Calculated properties

When monoclinic K3GdF6 (space group P21/c, #14) is calculated with optB88-vdW, the atomic volume is 18.9 Å³/atom.
We ran r2SCAN+rVV10 on beta-NbPt3 and found that its lattice parameter along the a axis is 4.881 Å, its cell length b is 5.550 Å, its c is 9.311 Å and its crystallographic angle β is 100.69 deg. Experiment gives it b = 5.537 Å (on the paper's own axes).
When BaTm2CuO5 (space group Pnma) is calculated with BLYP, the E_form is -2.84 eV atom⁻¹.
We ran HSEsol on hexagonal La3CuGeSe7 (space group P63, #173) and found that its computed VBM–CBM gap is 2.14 eV. Measurements on La3CuGeSe7 (P63) find a band gap of 2.0 eV (hexagonal, approximate value).
When skutterudite CoAs3 is calculated with DFT (r2SCAN), the lattice parameter along the a axis is 8.199 Å. Experiment gives CoAs3 (Im-3) a = 8.18 Å (cubic).
When spinel HgIn2S4 is calculated with SCAN, the E_form is -0.61 eV atom⁻¹.
When tetragonal Cs2Ag2TiS4 (space group P42/mcm, #132) (r2SCAN+rVV10 optimized structure) is calculated with TASK, the computed VBM–CBM gap is 2.24 eV. Experiment gives it an optical gap of 2.44 eV (at an unstated temperature, from optical measurements).
We ran MS2 on cubic NbN and found that its E_form is -1.05 eV atom⁻¹. Experimentally, NbN (phase not stated) has a formation enthalpy of -236.4 kJ/mol (298.15 K).
When palmierite-type Sr3(PO4)2 is calculated with vdW-DF-cx, the elastic stiffness coefficient c33 is 204 GPa, the elastic stiffness coefficient c44 is 48.2 GPa and the elastic stiffness coefficient c66 is 48.0 GPa.
We ran revPBE on tetragonal CuAs2O4 (space group P42/mbc, #135) (remark: it relaxed far from the starting structure; the highest polar mode's) and found that its zone-center transverse-optic mode frequency ω_TO is 716 cm^-1.
When Nb2CAs MAX phase is calculated with PET-MAD, harmonic, on a structure that the potential relaxed and DFT didn't (remark: without LO-TO splitting), the highest Γ-point phonon frequency is 535 cm^-1.
When delta′-LiAl3 (space group Pm-3m) is calculated with MS2, the E_form is -0.10 eV atom⁻¹.
We ran PBE0 on monoclinic Pb7Bi4Se13 (space group C2/m, #12) (r2SCAN+rVV10 optimized structure) and found that its computed VBM–CBM gap is 1.52 eV. As measured, it has a band gap of 0.23 eV (diffuse reflectance).
When monoclinic SbTeI (space group C2/m, #12) is calculated with DFT (r2SCAN), the binding energy per atom relative to free atoms is 2.28 eV atom⁻¹.
We ran DFT (PBEsol) on AlB2-type CrB2 (space group P6/mmm, #191) and found that its atomic volume is 7.5 Å³/atom. In experiments on it, the volume is 7.82 Å³/atom (diffraction).
When monoclinic Sm2Mn3Sb4S12 (space group C2/m, #12) is calculated with B3LYP, the atomic volume is 24.2 Å³/atom. Experimentally, it has a volume of 22.05 Å³/atom (293 K, diffraction).